First-principles data

Compound  Symmetry  Functional  Result  observed
ScMgIn  P-62m, No. 189  r²SCAN+rVV10  formation energy -0.4 eV atom⁻¹  -
cubic perovskite BaSnO3  -  r2SCAN meta-GGA  high-frequency dielectric constant ε_∞ (r2SCAN) 4.35  electronic permittivity = 4.3 (cubic perovskite, single crystal, 300 K, spectroscopic ellipsometry)